First-principles data

When double perovskite neodymium magnesium titanate is calculated with r2SCAN meta-GGA, the heat of formation is -3.52 eV per atom.
Experiment gives ZnV2O6 (C2/m) a band gap of 2.09 eV (powder, diffuse reflectance). When brannerite-type zinc metavanadate is calculated with HSE06 hybrid DFT, the theoretical band-gap energy is 3.67 eV.
When the (110) surface of antiperovskite Sc3InB (Pm-3m) is calculated with r²SCAN+rVV10, the work function φ is 2.95 eV.
When Li₂PbCl₆ (C2/m, no. 12) is calculated with HSE06 hybrid DFT, the theoretical Eg (direct) is 2.90 eV.